Simulation summary

Compound & Symmetry & System & Theory & Volume [Å³ per atom] & observed \\
\hline
BeCdSeTe & Pmm2 & +0.5% uniaxial strain along [001] & PBEsol & 24.9 & - \\
Sc$_2$InAlN$_4$ & P2/m & - & PBEsol & 10.8 & - \\
Ca$_3$PbSe$_4$ & Pmmm & - & r2SCANh & 27.1 & - \\
AuAlSe2 & I-42d & - & r²SCAN & 24.2 & - \\
SbSe$_5$ & P2/m & - & HSE06 & 25.1 & - \\
SrCaSn & F-43m & - & r²SCAN & 39.4 & SrCaSn (Pnma): volume 35.12 Å³/atom (diffraction) \\
silicon-III & - & at 8 GPa & rSCAN & 17.0 & Si (Ia-3) at ambient pressure: volume 18.26 Å³/atom (diffraction) \\
MgNi$_2$In & P4/mmm & - & r²SCAN & 14.4 & - \\
CoCu2Sn2 & P-6m2 & - & HSE12s & 16.2 & - \\
RuPt$_3$ & I4/mmm & - & r2SCAN+D3(BJ)-ATM & 14.7 & - \\
W2Mo & Cmmm & - & r²SCAN & 15.8 & - \\
Y$_2$PtIn & P4/mmm & - & BEEF-vdW & 24.3 & - \\
La$_3$Zn$_2$Sn & P4/mmm & - & PBEsol & 26.5 & - \\
hcp titanium & - & - & r2SCAN+rVV10 & 17.2 & volume 17.66 Å³/atom (diffraction) \\
Fr2AsOCl4F & I4mm & -1.6% uniaxial strain along [001] & HSEsol & 28.1 & - \\
zircon-type lutetium orthovanadate & - & - & AM05 & 12.8 & volume 12.80 Å³/atom (298 K, diffraction) \\
Li$_2$Sr$_2$PAs & P$\bar{6}$m2 & - & HSE06 & 22.9 & - \\
Ag$_2$Al$_2$SSe$_3$ & C2 & - & PBEsol & 23.1 & - \\
SrCaPt2Ga & Imm2 & - & PBEsol & 21.9 & - \\
HgZn$_4$S$_2$Se$_3$ & R3m & - & HISS & 22.6 & - \\
ScAl2CNO & R-3m & - & PBEsol & 11.1 & - \\
Cs2SnHgI6 & R-3 & - & r²SCAN & 45.3 & - \\
Ta5Pb & Cmmm & - & OFR2 & 18.5 & - \\
indium(III) chloride (InCl$_3$) & R$\bar{3}$ & at 3 GPa & LDA & 22.2 & - \\
PS2 & P21 & - & HSE06+D3(BJ) & 20.7 & - \\
CaTiPd$_2$ & P4/mmm & - & LDA & 17.5 & - \\
BeCd3Te4 & Cm & - & PET-OMAD-S (machine-learned potential) & 30.9 & - \\
CsAuCaTe$_2$ & Cmme & - & r²SCAN & 40.3 & - \\
Al3N2P & P3m1 & - & revTPSS & 13.3 & - \\
L12 AuPd$_3$ & Pm$\bar{3}$m & - & HSE06 & 15.6 & - \\
NiAu$_2$CuSn$_2$ & Immm & at 16 GPa & PET-OMat-S (machine-learned potential) & 16.1 & - \\
Be$_2$Si$_2$BiSb$_3$ & C2 & - & HSE06 & 24.9 & - \\